First-principles data

When the (101) Ca5Ag4Zn surface (#123) (d_slab = 7.2 Å) is calculated with HSEsol, the work function is 3.2 eV.
When a Cu-for-Pt substitution (next to 2 Pt, 4 Si, 4 Ti and 2 Zr) in ordered Zr0.5Ti0.5PtSi (#26) (1-in-8 replacement) is calculated with r²SCAN, the substitution energy is 1.7 eV.
When CrB-type MnB is calculated with r²SCAN, the lattice constant a is 2.973 Å, the lattice constant b is 7.623 Å, the lattice constant c is 2.944 Å, the density is 6.544 g/cm³, the mean distance to the nearest neighbour is 1.987 Å and the shortest distance between two atoms is 1.804 Å. In the lab, it shows a = 3.01, b = 7.639, c = 2.942 Å (single crystal, single-crystal X-ray diffraction, on the paper's own axes). In the lab, MnB (FeB type, Pnma) shows a density of 6.45 g/cm³ (directly measured, not X-ray, direct density measurement).
When the (10-10) Ru5Rh surface (#155) (d_slab = 8.1 Å) is calculated with PBEsol, the calculated band gap is 0.0 eV.
When the (100) MgHg2Te3 surface (#36) (d_slab = 20.6 Å) is calculated with TM, the ionization energy is 5.3 eV.
When a Bi-for-Cd substitution in ordered Mg0.5Cd0.5SiP2 (#82) (1-in-4 replacement) is calculated with WC (remark: doubtful: it includes the strain energy of another functional's geometry), the substitution energy is 2.2 eV.
When a (100)-oriented slab of Pt3Ni (~8 Å thick) is calculated with PBEsol, the work function is 5.6 eV.
When Sb substituting for Se (next to 1 Sn and 2 Ta) in VSn2TaSe8 (P2/m) (1 in 16) is calculated with rVV10, the substitution energy is 0.9 eV.
When the (10-10) LaScCu4 surface (#191) (d_slab = 14.6 Å) is calculated with HSE06, the calculated band gap is 0.0 eV.
We ran WC on the (11-20) NiAg2Cu4 surface (#160) (d_slab = 5.3 Å) and found that its work function is 4.3 eV.
We ran HSE06 on o-HfO2 (#29) and found that its calculated widest gap near the Fermi level is 6.010 eV and its calculated gap between filled and empty levels is 6.010 eV. When HfO2 (phase not stated) is measured, the band gap is 5.6 eV.
When the neutral Sr vacancy in ordered Sr0.25Ca0.75Ag (#25) (simulation box of 32 atoms) is calculated with PBEsol, the density of states within about 0.4 eV of the Fermi level is 0.543 states/eV per atom.
When the (110) Sc2NiIn surface (#123) (d_slab = 4.5 Å) is calculated with MACE-MPA-0 (machine-learned potential), the surface energy is 0.9 J/m2.
We ran vdW-DF2 on the (010) BaVSn2F8 surface (#2) (d_slab = 11.0 Å) (remark: doubtful: it includes the strain energy of another functional's geometry) and found that its surface energy is 0.3 J/m2.
When Cd substituting for Pd in SrMgPdGe2 (I-4m2) (1 in 5) is calculated with WC (remark: doubtful: it includes the strain energy of another functional's geometry), the substitution energy is 0.6 eV.
We ran r²SCAN on a Bi-for-Ni substitution in HNiOF (#160) (1-in-7 replacement) and found that its lattice constant a is 3.186 Å, its lattice constant c is 14.08 Å, its mean distance from the doped site to its 6 nearest neighbours is 2.320 Å and its change in volume per atom is 7.477 %.
When CaPd2Sn (#59) is calculated with optB88-vdW, the density of states within about 0.4 eV of the Fermi level is 0.425 states/eV per atom.
We ran HSE06 on ordered Pb2SnS1.5Se1.5 (#1) and found that its calculated widest gap near the Fermi level is 0.378 eV and its calculated gap between filled and empty levels is 0.378 eV.
We ran HISS on Mn3Rh2Se8 (#12) (remark: not the ground state) and found that its net magnetic moment is 0.8 μB/atom.
We ran mBJ on MgSiO3 (#44) and found that its calculated widest gap near the Fermi level is 6.695 eV and its calculated gap between filled and empty levels is 6.695 eV. Experiment gives MgSiO3 (enstatite, Pbca) a band gap of 8.8 eV (300 K, normal-incidence specular reflectance).
When the (100) Au6Cu3Ga2 surface (#2) (d_slab = 9.1 Å) is calculated with LDA (remark: doubtful: it includes the strain energy of another functional's geometry), the surface energy is 1.5 J/m2.
We ran r²SCAN on the (100) V7Rh surface (#139) (d_slab = 4.2 Å) and found that its density of states within about 0.2 eV of the Fermi level is 1.582 states/eV per atom.
We ran r2SCAN+D3(BJ) on a two-dimensional crystal of SnSe5 (#12) (1 ML) and found that its cleavage energy is 0.3 J/m2.
When the (001) Cd2CuP2O8 surface (#2) (d_slab = 13.0 Å) is calculated with HSE06, the net magnetic moment is 0.1 μB/atom.
We ran PBEsol on the (100) H2MnOCl2 surface (#62) (d_slab = 8.9 Å) and found that its ionization energy is 5.3 eV.
We ran r²SCAN on the (100) surface of Zn7Al (I4/mmm) (7.7 Å film) and found that its mean distance to the nearest neighbour is 2.704 Å, its distance between the film's outermost nuclei is 6.165 Å and its shortest distance between two atoms is 2.672 Å.
When the neutral Ga vacancy (site 2 of 3) in Ca4MgGa3 (#123) (simulation box of 32 atoms) is calculated with LDA, the density of states within about 0.4 eV of the Fermi level is 0.532 states/eV per atom.
We ran r²SCAN on ordered Sr2.5Ca0.5Zn2 (#123) and found that its calculated band gap is 0.0 eV.
When the neutral C vacancy (next to 1 Ta and 5 Ti) in Ti5Ta3C4 (#8) (pure-element reservoirs, 24-atom supercell) is calculated with HSE06 (remark: doubtful: it includes the strain energy of another functional's geometry), the formation energy is 3.1 eV.
We ran HSE06 on the (100) YAuO surface (#129) (d_slab = 7.6 Å) and found that its electron affinity is 3.1 eV.
When a (10-10)-oriented slab of MnNi5 (approximately 7 Å in thickness, {11-20}-oriented with respect to the parent hexagonal axes) is calculated with PBEsol, the net magnetic moment is 1.1 μB/atom.
When a two-dimensional crystal of Y2CBr2 (#166) (N = 2 layers) is calculated with rVV10, the electron affinity is 4.9 eV.